Simulation summary

Calculations on ordered Al0.25In0.75Te (Pm-3m) with DFT-LDA yield a volume of 27 Å³/atom.
With r2SCAN meta-GGA, we obtain for InTaO4 (F-43m) a volume of 29 Å³/atom. As measured, InTaO4 (P2/c) has a volume of 11.98 Å³/atom (diffraction).
With r2SCAN+SOC, we obtain for Sr2AgAu4Sb3 (P-4m2) a volume of 25 Å³/atom.
With r2SCAN meta-GGA, we obtain for ZrSiO4 (I41/amd) (+4.5% biaxial strain in the (110) plane) a volume of 11 Å³/atom. When unstrained ZrSiO4 (I41/amd) is measured, the volume is 10.90 Å³/atom (diffraction).
Calculations on fcc Ir (Fm-3m) (+0.8% uniaxial strain along [110]) with GFN1-xTB (tight binding) yield a volume of 15 Å³/atom. Measurements on unstrained Ir (Fm-3m) find a volume of 14.15 Å³/atom (diffraction).
With PET-OMat-S (machine-learned potential), we obtain for Ti2Sn (P6_3/mmc) ((0001)-plane biaxial strain: +1.5%) a volume of 19 Å³/atom. As measured, unstrained Ti2Sn (P63/mmc) has a volume of 17.81 Å³/atom (diffraction).
With r2SCAN meta-GGA, we obtain for SrCaCu2Si2 (P4mm) a volume of 21 Å³/atom.
Calculations on ScGaF6 (R-3) with r2SCAN meta-GGA yield a volume of 13 Å³/atom.